DFT results

TaNbS4 (tantalum niobium sulfide) (P2/m, No. 10), 2D sheet, 1-layer / PBE+D3(BJ) / work function 5.3 eV
InGaAlPAs2 (Cc, No. 9) / PBE / calculated VBM–CBM gap 1.0 eV
Zn2Mn3O8 (P63mc), neutral O vacancy (next to 3 Mn), 26-atom cell / PBEsol / calculated largest gap near E_F 0.368 eV / calculated electronic gap between occupied and empty levels 0.368 eV
Bi2Te2S, 2D sheet / PBE / ionisation energy 5.5 eV
ZrO2 (zirconia) (Pca21, No. 29) / HSE06@PBE / calculated minimum vertical band gap 6.021 eV [measured: ZrO2 (monoclinic, P21/c): smallest direct gap 5.3 eV (electron energy loss spectroscopy)]
Sb2Te3 (R-3m), sheet, 1 layer / HSE06 / electron affinity 4.1 eV
MoPBr (R3m, No. 160), 2D sheet, 1-layer / PBE+D3(BJ) / ΔH_f -0.1 eV/atom
CuInF4 (copper indium fluoride) (C2/m, No. 12) / PBE+U+D3(BJ) (remark: doubtful) / lowest zone-centre optic mode frequency (negative when imaginary) -26.61 cm^-1
Ni4GeSi3 (Pm, No. 6) / r2SCAN+rVV10 / density of states N(E) averaged over approximately E_F ± 0.4 eV 0.284 states/eV per atom
WMo2S6 (tungsten molybdenum sulfide) (Cm, No. 8) / PBE+D3(BJ) / calculated VBM–CBM gap 0.8 eV
(100)-oriented BaBiO2Cl surface (Cmcm, No. 63), 8.7 Å thick film / PBEsol+D3(BJ) (remark: doubtful: it includes the strain energy of another functional's geometry) / surface formation energy 1.2 J m⁻²
ZrTe5 (zirconium pentatelluride) (Cmcm, No. 63), point defect Mo_Zr, 1/6 substitution / rev-vdW-DF2 / substitution energy E_sub 3.2 eV
Sn2GeSeTe2 (P3m1, No. 156), point defect As_Te (6-fold site), 1/8 substitution / LDA / substitution energy E_sub 0.5 eV
PtGe2 (Pnnm), neutral Pt-on-Ge antisite, 24-atom cell / r2SCAN / mean radial shift ⟨Δr⟩ of the defect's first neighbours (negative if inward) 0.119 Å / maximum change in position of a host atom 0.254 Å
(001)-oriented lacunar spinel Mo4GaS8 surface (F-43m, No. 216), 9.7 Å thick film / PBEsol / surface formation energy 0.5 J m⁻²
tetragonal strontium zirconate / rigid-ion Morse (force field) / mean atomic volume 14 Å3/atom [measured: SrZrO3 (Pnma): volume 13.79 Å³/atom (diffraction)]
In2PSb, (11-20) slab, parent-cubic {110} orientation, with a thickness of about 9 Å / rVV10 / ionisation energy 4.9 eV
(11-20)-oriented PtSeTe surface (P3m1, No. 156), 5.9 Å thick film / PBE / work function 5.0 eV
sinoite (disilicon dinitride oxide) / PBE / ρ 2.733 g cm⁻³ / mean nearest-neighbour (NN) spacing 1.677 Å / unit cell dimension a 8.966 Å / unit cell dimension b 5.548 Å / unit cell dimension c 4.896 Å / mean interatomic distance between silicon and its 4 nearest neighbouring atoms 1.713 Å [measured: density 2.81 g/cm³ (orthorhombic, theoretical density), a = 8.872, b = 5.492, c = 4.849 Å (diffraction, on the paper's own axes)]
NiSi2 (nickel disilicide) (Fm-3m, No. 225), (111)-oriented surface, 12.4 Å thick film / PBE / density of states N(E) averaged over approximately E_F ± 0.2 eV 0.309 states/eV per atom
AlBNP (P-6m2, No. 187), point defect C_N, 1/12 substitution / r2SCAN+rVV10 (remark: doubtful: it includes the strain energy of another functional's geometry) / substitution energy E_sub 4.1 eV
Ta3Se2S2 (Cm, No. 8) / MACE-MPA-0 (machine-learned potential) / mean atomic volume 19 Å3/atom
WSeTe, 2D sheet / HSEsol (remark: doubtful) / electron affinity 3.0 eV
RuIrBr6 (ruthenium iridium bromide) (P-31m, No. 162) / r2SCAN+D3(BJ) / unit cell dimension a 6.508 Å / unit cell dimension c 5.860 Å